Task: estimate the optB88-vdW result for Y5GaGe3 [Cm] (remark: doubtful: it includes the strain energy of another functional's geometry).
Answer: energy of mixing from Y5Ga4 and Y5Ge4 in the C2/m structure -16.47 meV/atom

Task: estimate the HSE12s result for a hafnium atom occupying a titanium lattice site (Hf$_{Ti}$) in TiCoPtAl [I-4m2] (1-in-8 replacement) (remark: doubtful: the average over energy may be far from the value at the Fermi level itself, and can even change the other way).
Answer: density of states within about 0.4 eV of the Fermi level 0.102 states/eV per atom

Task: estimate the PBEsol+DMFT result for the (100) surface of FeNi4Al [C2/m] (15.2 Å film).
Answer: largest lasting moment of a d shell in the paramagnet 2.221 μB and largest instantaneous moment of a d shell 2.557 μB

Q: What does BEEF-vdW give for an arsenic atom occupying a nitrogen lattice site (As$_{N}$) (site 1 of 3) in ScHf$_{5}$N$_{5}$ [P-1] (1-in-15 replacement)?
A: The density of states within about 0.4 eV of the Fermi level is 0.334 states/eV per atom.

Q: What does r2SCAN give for a hafnium atom occupying a niobium lattice site (Hf$_{Nb}$) (site 3 of 3) in TaNb$_{5}$Mo$_{6}$ [C2/m] (1-in-10 replacement)?
A: The substitution energy is 0.38 eV.

Task: estimate the HSE06 result for a (10-10) slab of TiTaAl (film thickness ~8 Å).
Answer: work function 3.97 eV

Task: estimate the optB86b-vdW result for Co$_{2}$Sn$_{3}$ [P6$_{3}$/mmc] (remark: doubtful: it includes the strain energy of another functional's geometry).
Answer: energy of formation -0.07 eV per atom

Task: estimate the r2SCAN+D3(BJ)-ATM result for the neutral aluminum vacancy (V$_{Al}$) (site 1 of 3) in ordered Sc$_{0.5}$Al$_{0.5}$N [P4mm] (supercell of 48 atoms) (remark: doubtful: the moment doesn't fit the electron count, so bands are partly filled on this k-mesh).
Answer: net spin moment of the cell 1.165 μB and largest spin moment on one atom 0.164 μB

Q: What does PBEsol+DMFT give for Co$_{3}$Pt$_{4}$Ni (100) [I4/mmm] (film thickness 3.8 Å)?
A: The largest lasting moment of a d shell in the paramagnet is 1.897 μB and the largest instantaneous moment of a d shell is 2.023 μB.

Q: What does HSE06 give for potassium difluorodioxoiodate (100) [Pca2$_{1}$] (film thickness 4.1 Å)?
A: The calculated smallest direct gap is 5.875 eV.

Task: estimate the BEEF-vdW result for a neutral Pu vacancy in PuIn3 [Pm-3m] (32-atom cell).
Answer: density of states within about 0.4 eV of the Fermi level 1.428 states/eV per atom, spin polarisation near the Fermi level -0.08 %, net spin moment of the cell 4.692 μB and largest spin moment on one atom 5.552 μB

Q: What does HSE06+D3(BJ) give for Sb4As2TeS3 [Cm] (remark: doubtful: it includes the strain energy of another functional's geometry)?
A: The energy of mixing from Sb2AsS2 and Sb2AsTe2 in the C2/m structure is 5.629 meV/atom.

Q: What does TASK give for HgTlCl (100) [P4/nmm] (film thickness 6.5 Å)?
A: The electron affinity is 2.26 eV.

Experiment gives UAuSn (alloy, P63/mmc) an ordered moment of 1.1 μB (for U, neutron powder diffraction).
Q: What does r2SCAN give for UAuSn [P6$_{3}$/mmc]?
A: The density of states within about 0.2 eV of the Fermi level is 0.819 states/eV per atom, the spin polarisation near the Fermi level is 27.98 % and the largest spin moment on one atom is 2.608 μB.

Task: estimate the r2SCAN+D3(BJ) result for TiPdSi (010) [Pnma] (film thickness 5.6 Å).
Answer: work function 4.51 eV

Task: estimate the r2SCAN result for neutral interstitial nitrogen (N$_{i}$) in ordered Mg$_{7}$In$_{0.5}$Ga$_{0.5}$ [P4/mmm] (64-atom supercell, referenced to the pure elements).
Answer: defect formation energy -1.54 eV

Q: What does r2SCAN give for Cd$_{9}$Se$_{3}$Te$_{5}$S [P3] (long dopant–dopant distance)?
A: The interaction energy of the pair (negative for attraction) is -0.032 eV.

Q: What does DD-r2SCANH give for hexagonal YGaO3 [P63cm]?
A: The calculated widest gap near the Fermi level is 5.895 eV and the calculated gap between filled and empty levels is 5.895 eV.

Q: What does r2SCAN+SOC give for ordered Mg$_{0.5}$Zn$_{1.5}$LaGa$_{2}$ [C222]?
A: The density of states within about 0.4 eV of the Fermi level is 0.308 states/eV per atom.

Task: estimate the vdW-DF3-opt2 result for neutral interstitial hydrogen (H$_{i}$) in La$_{5}$Pb$_{3}$S [P6$_{3}$/mcm] (supercell of 36 atoms).
Answer: density of states within about 0.4 eV of the Fermi level 0.717 states/eV per atom

Q: What does HSE06 give for the neutral scandium vacancy (V$_{Sc}$) in SrSc$_{2}$FeO$_{6}$ [R-3] (supercell of 30 atoms)?
A: The density of states within about 0.4 eV of the Fermi level is 0.000 states/eV per atom, the net spin moment of the cell is 9 μB and the largest spin moment on one atom is 2.773 μB.

Q: What does HISS give for the (0001) surface of CoNi2Al4 [R-3m] (19.4 Å film) (remark: doubtful: it includes the strain energy of another functional's geometry)?
A: The surface energy is 1.83 J/m².

Task: estimate the SevenNet-l3i5 (machine-learned potential) result for Ti$_{2}$NbAl$_{3}$ (11-20) [P-3m1] (film thickness 9.0 Å).
Answer: surface energy 1.30 J/m²

Q: What does r2SCAN+rVV10 give for SrFeO$_{6}$I (11-20) [P312] (film thickness 5.2 Å) (remark: not the ground state)?
A: The ionization potential is 6.30 eV.

Task: estimate the r2SCAN result for MgRhSi$_{2}$ (010) [Cmcm] (film thickness 13.4 Å).
Answer: surface energy 1.23 J/m²

Q: What does MS1 give for the neutral aluminum vacancy (V$_{Al}$) (site 3 of 3) in ScCo$_{4}$Al$_{3}$ [P4/mmm] (supercell of 32 atoms)?
A: The density of states within about 0.4 eV of the Fermi level is 0.271 states/eV per atom.

Task: estimate the r2SCAN result for Ba$_{2}$SrFeO$_{6}$ (100) [I4/m] (film thickness 5.9 Å).
Answer: net moment 0.20 μB per atom

Task: estimate the PBEsol result for a copper atom occupying a germanium lattice site (Cu$_{Ge}$) in La$_{4}$GeAs$_{2}$ [I-42d] (1-in-4 replacement).
Answer: density of states within about 0.4 eV of the Fermi level 0.825 states/eV per atom

Task: estimate the r2SCAN result for CdHg$_{6}$SeTe$_{4}$S$_{2}$ [Cm].
Answer: energy of formation -0.27 eV per atom

Task: estimate the PBEsol result for Y$_{2}$PtSi (010) [Amm2] (film thickness 5.9 Å).
Answer: work function 3.67 eV

Q: What does HSE06 give for the neutral germanium vacancy (V$_{Ge}$) (6-fold site) in PdNi$_{2}$Ge$_{4}$ [R-3m] (28-atom supercell, referenced to the pure elements) (remark: doubtful: it includes the strain energy of another functional's geometry)?
A: The defect formation energy is 1.89 eV.

Q: What does HSE06 give for GaBNP (11-20) [P3m1] (film thickness 4.8 Å)?
A: The electron affinity is 3.83 eV.